DFT results

In₃Mg₃Si₂ (space group Pm)
functional: PET-MAD-S 1.6 (machine-learned potential)
mean atomic volume: 22.3 Å3/atom

gallium selenide, 2D sheet, 180°-twisted bilayer with Se in the hollow position
functional: rev-vdW-DF2
electron affinity: 4.32 eV

AsMnNi (space group Pmm2)
functional: GGA-PBEsol
DOS near EF (about ±0.4 eV): 0.667 states/eV per atom
spin polarization around the Fermi energy: -32.68 %
maximum site-projected spin moment: 2.919 Bohr magnetons

fcc copper
functional: MACE-MPA-0 (machine-learned potential)
mean atomic volume: 12.1 Å3/atom
experimental value: volume = 11.81 Å³/atom (diffraction)

MoSSe₂TeV (space group P3m1), periodic 1/1 multilayer
functional: rev-vdW-DF2
DOS near EF (about ±0.4 eV): 0.350 states/eV per atom
spin polarization around the Fermi energy: -19.84 %
maximum site-projected spin moment: 0.758 Bohr magnetons

GeHfO₈Si₂ (space group Imm2), periodic 1/1 multilayer
functional: MACE-MPA-0 (machine-learned potential)
E_form: -2.65 eV/atom

C₂FeMnO₆ (space group R32), periodic 2/2 multilayer
functional: GGA-PBEsol
remark: not the ground state
density: 3.932 g cm⁻³
average nearest-neighbour interatomic distance: 1.461 angstrom
a-axis lattice constant: 4.715 angstrom
cell length c: 30.37 angstrom
mean interatomic distance between iron and its 6 nearest neighbouring atoms: 2.116 angstrom
mean interatomic distance between manganese and its 6 nearest neighbouring atoms: 2.170 angstrom

INNb, 2D sheet, parallel-stacked bilayer, I on top of I
functional: rev-vdW-DF2
DOS near EF (about ±0.2 eV): 0.553 states/eV per atom